Calculated properties

Task: estimate the HSE06 result for HfCuCsSe3 (No. 63).
Answer: theoretical E_gap 1.14 eV
Measurements on it find a band gap of 1.2 eV (powder, diffuse reflectance).

Task: estimate the r²SCAN result for BiSb2O6 (No. 15).
Answer: theoretical E_gap 2.98 eV

Q: What does r²SCAN+rVV10 give for Sr2PdC6H3 (No. 165)?
A: The theoretical E_gap is 0.00 eV.

Q: What does PBEsol give for PtLi (No. 187)?
A: The theoretical E_gap is 0.00 eV.

Task: estimate the r²SCAN+rVV10 result for Hg5TeS4 (I-4).
Answer: theoretical E_gap 0.00 eV

Q: What does HSE06 give for Ca2TeSe (No. 194)?
A: The theoretical E_gap is 2.30 eV.

Q: What does r²SCAN give for Hg4Sc11B20 (No. 187)?
A: The theoretical E_gap is 0.00 eV.

Q: What does r²SCAN+rVV10 give for Al2GaV (No. 119)?
A: The theoretical E_gap is 0.00 eV.

Q: What does HSE06 give for AlHf2N MAX phase?
A: The theoretical E_gap is 0.00 eV.

Task: estimate the r²SCAN result for Th3La2Ge3C (No. 193).
Answer: theoretical E_gap 0.00 eV

Task: estimate the HSE06 result for Th7CeO16 (No. 69).
Answer: theoretical E_gap 3.61 eV

Q: What does r²SCAN give for HgCuPd6RhRuSc10 (No. 99)?
A: The theoretical E_gap is 0.00 eV.

Task: estimate the DD-r²SCANH with spin-orbit coupling result for InTlSe2 (No. 122).
Answer: theoretical E_gap 2.41 eV
When InTlSe2 (I4/mcm) is measured, the band gap is 1.21 eV (single crystal, indirect).

Q: What does r²SCAN+rVV10 give for GaZr6Sc3Ge7Te (No. 59)?
A: The theoretical E_gap is 0.00 eV.

Task: estimate the HSE06 result for SnHPO3 (No. 12).
Answer: theoretical E_gap 4.31 eV

Task: estimate the r²SCANh result for GaInAg15P15N32 (No. 82).
Answer: theoretical E_gap 2.71 eV

Q: What does HSE06 give for Cs4AsO3 (R-3m)?
A: The theoretical E_gap is 0.00 eV.

Task: estimate the r²SCAN result for Sn9In2Cd11Li18S39 (No. 1).
Answer: theoretical E_gap 1.77 eV

Q: What does HSE06 give for BiGa16As15 (No. 217)?
A: The theoretical E_gap is 1.07 eV.

Q: What does r²SCAN give for Pd4Ru5V7 (No. 99)?
A: The theoretical E_gap is 0.00 eV.

Task: estimate the HSE06 result for SnCd2GeAs4 (No. 82).
Answer: theoretical E_gap 0.41 eV

Q: What does r²SCAN give for InNi5KN2 (No. 123)?
A: The theoretical E_gap is 0.00 eV.

Q: What does HSE06 give for monazite-type BiPO4 (No. 14)?
A: The theoretical E_gap is 5.33 eV.
As measured, BiPO4 (P21/c) has a band gap of 3.87 eV (powder, diffuse reflectance).

Q: What does DD-r²SCANH with spin-orbit coupling give for Cu2Cd2Zn5GeS10 (C2)?
A: The theoretical E_gap is 2.34 eV.